| formula | symmetry | case | theory | remark | result | experiment |
|---|---|---|---|---|---|---|
| Sn₂Cd₃SSe₄ | Imm2, #44 | - | GGA-PBEsol | - | theoretical band gap 1.34 eV | - |
| MoNi₂Al | P4/mmm, #123 | - | WC | - | electronic DOS in a window of about ±0.2 eV centered on the Fermi energy 0.777 states/eV per atom; avg. Fermi velocity vF 3.810 10⁵ m/s | - |
| BeHg4Se5 | I-4 | - | vdW-DF2 | - | Voigt–Reuss–Hill shear modulus 13.61 GPa; E_Hill 36.46 GPa; elastic constant C11 51.92 GPa; elastic constant C12 27.66 GPa; elastic constant C13 32.98 GPa; elastic constant C33 49.97 GPa | - |
| SiSSe | Ima2, #46 | - | rev-vdW-DF2 | - | total-energy difference E − E_C2/m 3.06 meV per atom | - |
| Co₅In₃ | Im3̄m, #229 | - | HSE06 | - | magnetization M 1.16 Bohr magnetons per atom | - |
| Si₄GeSn₃ | P2, #3 | +2.4% uniaxial strain along [001] | PET-MAD-S 1.6 (machine-learned potential) | - | strain energy 3.097 meV per atom; uniaxial stress σ (positive in tension) 1.650 GPa | - |
| BiAlPAs | P4̄m2, #115 | on the lattice of TlAlPAs | r²SCAN | without LO-TO splitting | ω_max(Γ) 443 cm-1 | - |
| Mg₃Cd₃Se₅Te | P3m1, #156 | -0.8% uniaxial strain along [0001] | GGA-PBEsol | - | lowest zone-centre optic mode frequency (negative when imaginary) 21.32 cm-1 | - |
| Ga₂Al₄N₃As₃ | P3m1, #156 | - | PET-MAD-S 1.6 (machine-learned potential) | - | formation enthalpy -0.50 eV atom⁻¹ | - |
| InSeS | P2₁/c, #14 | - | GGA-PBEsol | - | bulk modulus B 30 GPa | - |
| A15 Nb₃Rh | - | +1% uniaxial strain along [110] | r²SCAN | - | crystallographic density Dx 9.260 g/cm^3; mean nearest-neighbour distance 2.649 Å; shortest center-to-vertex distance in the Nb coordination polyhedron 2.570 Å; longest Nb–neighbour distance in the first coordination sphere 3.172 Å; mean strain normal to the load axis -0.327 % | - |
| MoVS2Se2 | P3m1 | at 1 GPa | r²SCAN | - | electronic DOS in a window of about ±0.2 eV centered on the Fermi energy 0.143 states/eV per atom; near-EF spin polarization -64.72 %; highest spin moment of any atom 1.024 μ_B | - |
| Al₂P₂Se₅S | Cm, #8 | - | PET-OMAD-S+D3(BJ) (machine-learned potential) | - | formation enthalpy -0.33 eV atom⁻¹ | - |
| Ga₄NP₂Sb | P3m1, #156 | +2% uniaxial strain along [1-100], other dimensions held | r²SCAN | without LO-TO splitting | ω_max(Γ) 597 cm-1 | - |
| Cd3Cu3S2Se4 | P-3m1 | - | r²SCAN | - | average volume per atom 18.9 Å³ per atom | - |
| niobium oxydiiodide (NbOI₂) | C2, #5 | - | HSE06+D3(BJ) | - | highest Γ-point phonon frequency of the simulation cell 507.6 cm-1 | - |
| K2NiF4-type Ba₂ZrO₄ | - | -1.5% biaxial strain in the (001) plane | rigid-ion Morse (force field) | - | average volume per atom 16.7 Å³ per atom | unstrained Ba2ZrO4 (I4/mmm): volume 17.16 Å³/atom (diffraction) |
| Pd₂Si₃ | P6₃/mmc, #194 | +1.2% uniaxial strain along [0001] | r²SCAN | - | electronic DOS in a window of about ±0.2 eV centered on the Fermi energy 0.260 states/eV per atom; strain energy 1.224 meV per atom; uniaxial stress σ (positive in tension) 1.853 GPa | - |
| cubic SrRuO3 | Pm-3m | - | SCAN | - | theoretical band gap 0.00 eV | SrRuO3 (Pnma): band gap 0 eV (a metal, no gap) |
| SNF | P4̄2₁c, #114 | at 2 GPa | HSE06+D3(BJ) | - | theoretical minimum vertical band gap 5.207 eV | - |
| CaMgSeS | Amm2, #38 | - | MACE-MPA-0 (machine-learned potential) | without LO-TO splitting | ω_max(Γ) 317 cm-1 | - |
| Fe₂Ga₂S₅ | P3̄m1, #164 | +2.4% uniaxial strain along [11-20] | r2SCAN+rVV10 | not the ground state | mean strain normal to the load axis -0.576 % | - |
| MoSbBi | I4/mmm | - | PBEsol+DMFT | - | largest local d moment surviving at long times in the paramagnet 0.066 μ_B; largest instantaneous d-shell moment m_inst 1.761 μ_B; quasi-particle mass in units of the bare band mass 1.072 | - |
| SrPt₅ | P6/mmm, #191 | - | CHGNet 0.3.0 (machine-learned potential) | - | lowest zone-centre optic mode frequency (negative when imaginary) 34.31 cm-1 | - |
| MgHg₃S₂Te₂ | Pm, #6 | +1.6% biaxial strain in the (001) plane | SG4 | - | lowest zone-centre optic mode frequency (negative when imaginary) 16.10 cm-1 | - |
| BaCaGa | P4/nmm, #129 | - | PET-OMAD-S (machine-learned potential) | without LO-TO splitting | ω_max(Γ) 174 cm-1 | - |
| Ca₃Zn₅O₈ | P3m1, #156 | - | r²SCAN | - | directionally averaged hole effective mass (harmonic mean) 1.331 mₑ | - |
| In₂Ga₂AlSb₅ | I4̄m2, #119 | - | GGA-PBEsol | - | lowest zone-centre optic mode frequency (negative when imaginary) 35.48 cm-1 | - |
| Cd₃In₃P₃SeS₂ | Cm, #8 | - | HSE06 | - | crystallographic density Dx 4.859 g/cm^3; mean nearest-neighbour distance 2.550 Å; unit-cell parameter a 7.253 Å; length of lattice vector b 12.56 Å; length of lattice vector c 7.295 Å; β angle of the conventional unit cell 109.3 degrees | - |
| CdBe₂S₂Se | Imm2, #44 | - | HSE06 | - | theoretical band gap 2.65 eV | - |
| hexagonal antiperovskite Ba3NSb | P63/mmc | - | r2SCAN+SOC | - | average volume per atom 33.3 Å³ per atom | - |
| WNi₃Mg₂ | P4/mmm, #123 | - | r2SCAN+rVV10 | - | average volume per atom 13.3 Å³ per atom | - |